How well do first-principles methods describe Cs3Bi2 (C2/c)?

Volume. Calculations give 49.61 Å³/atom with GGA-PBEsol, 50.6 Å³/atom with r2SCAN+rVV10, 53.64 Å³/atom with GGA-PBE, 53.52 Å³/atom with MACE-MPA-0 (machine-learned potential) and 54.42 Å³/atom with SevenNet-0 (machine-learned potential). Experiment gives 50.91 Å³/atom (293 K, diffraction).